DFT results

Within r2SCAN0, B1 LiCl is found to have a V/N of 17 Å^3/atom. As measured, it has a volume of 17.00 Å³/atom (diffraction).

KSrV$_{2}$O$_{5}$F (P4/mmm) was studied in r2SCAN, where its shear modulus equals 105 GPa and its Young's modulus equals 259 GPa.

Within r2SCAN, Cu2RuO4 (P41) is found to have a density of 6.45 g/cm³, a formation energy with respect to competing phases of 94 meV atom⁻¹ and a cohesive energy of 4.49 eV per atom.

Within r2SCAN+U, Mg$_{13}$Cd$_{2}$Zn$_{3}$Ni$_{3}$O$_{21}$ (Cm) is found to have a ΔE$_{f}$ of -2.4 eV per atom.

Within r2SCAN+rVV10, the (110) facet of MoFeGe (F$\bar{4}$3m) (spin-paired calculation) is found to have an electron work function of 4.6 eV.

beta-TeO$_{3}$ was studied in r2SCAN, where its bulk modulus K equals 112 GPa.

Li$_{4}$Mg$_{4}$Zn$_{4}$Ta$_{7}$VN$_{20}$ (P1) was studied in HSE06, where its ΔE$_{f}$ equals -0.9 eV per atom.

CuGa$_{2}$Si$_{2}$N$_{5}$ (P2$_{1}$) was studied in r2SCAN, where its V/N equals 10 Å^3/atom.

ScCoB$_{4}$ (Pbam) was studied in r2SCAN, where its bulk modulus K equals 235 GPa.

Li$_{4}$MoO$_{5}$ (P$\bar{1}$) was studied in r2SCAN, where its bulk modulus K equals 87 GPa.

Within r2SCAN+rVV10, NbCrP$_{3}$ (Cmc2$_{1}$) is found to have a ΔE$_{f}$ of -0.6 eV per atom.

Within r2SCAN+U, orthorhombic CsFeO$_{2}$ is found to have a ΔE$_{f}$ of -1.8 eV per atom.